Computed values

Q: What does HSE06 hybrid DFT give for BaTaNO2 [#74]?
A: The theoretical band gap is 1.35 eV.
Experimentally, BaTaNO2 (Pm-3m) has an optical gap of 1.9 eV (powder, optical absorption edge).

Task: estimate the HSE06 hybrid DFT result for Ir2CoAl [P3m1] (remark: doubtful: the cells may be in different spin or electronic states, so their differences needn't come from the stated change).
Answer: largest spin moment on one atom 1.689 μB

Task: estimate the mBEEF result for the point defect Al_In (site 1 of 4) in In4GaP2Sb3 [#1] (1/16 substitution).
Answer: theoretical gap between filled and empty levels 0.000 eV

Q: What does HSE06 hybrid DFT give for the point defect C_B in Pt3B (platinum boride) [#17] (1/8 substitution)?
A: The density of states within about 0.4 eV of the Fermi level is 0.331 states/eV per atom.

Task: estimate the rVV10 result for a neutral Hg vacancy (site 2 of 2) in Hg3ZrSe2Cl6 [P21/c] (24-atom cell).
Answer: theoretical gap between filled and empty levels 0.558 eV

Q: What does SOGGA give for the point defect V_Bi^{0} in CaLa2CBi [#123] (30 atoms per supercell)?
A: The density of states within about 0.4 eV of the Fermi level is 0.687 states/eV per atom.

Task: estimate the DD-r2SCANH result for cubic antiperovskite Sr3NBi.
Answer: theoretical widest gap near the Fermi level 1.107 eV and theoretical gap between filled and empty levels 1.107 eV
Experimentally, it has a band gap of 0.89 eV (powder, diffuse reflectance).

Task: estimate the HSE06 hybrid DFT result for K2VBr6 [C2/m].
Answer: net moment 0.11 μB/atom

Task: estimate the HSE06 hybrid DFT result for the point defect Pt_Ge^{0} (site 1 of 4) in Pt4Ni4Ge5Si3 [#8] (32-atom cell, μi = μi(pure element)) (remark: doubtful: it includes the strain energy of another functional's geometry).
Answer: defect formation energy 0.68 eV

Q: What does HSE06 hybrid DFT give for barium zirconate(11-20) surface [#167] (11.8 Å slab)?
A: The ionization energy is 6.83 eV.

Task: estimate the HSE06 hybrid DFT result for the (11-20) surface of PdAg [P-6m2] (5.6 Å film).
Answer: theoretical band gap 0.00 eV

Q: What does MS-PBEl give for the (001) facet of Ni3Si4 (nickel silicide) [#12] (9.0 Å slab) (remark: doubtful: it includes the strain energy of another functional's geometry)?
A: The surface energy is 1.72 J/m2.

Q: What does GFN1-xTB (tight binding) give for the point defect In_Ge (site 4 of 8) in SnGe8Si [#160] (1/24 substitution)?
A: The density of states within about 0.4 eV of the Fermi level is 0.174 states/eV per atom.

Task: estimate the PBEsol+DMFT result for VNbO4 (vanadium niobium oxide) [#15].
Answer: largest lasting moment of a d shell in the paramagnet 1.938 μB and largest instantaneous moment of a d shell 2.148 μB

Task: estimate the PET-OMAD-S (machine-learned potential) result for intermetallic RhPt2Sn4(10-11) surface [#166] (3.6 Å slab).
Answer: surface energy 0.86 J/m2

Q: What does MACE-MPA-0 (machine-learned potential) give for a neutral Zn vacancy (6-fold site) in Zn4SnGeO8 [C2/m] (28-atom cell, from the pure elements)?
A: The defect formation energy is 4.97 eV.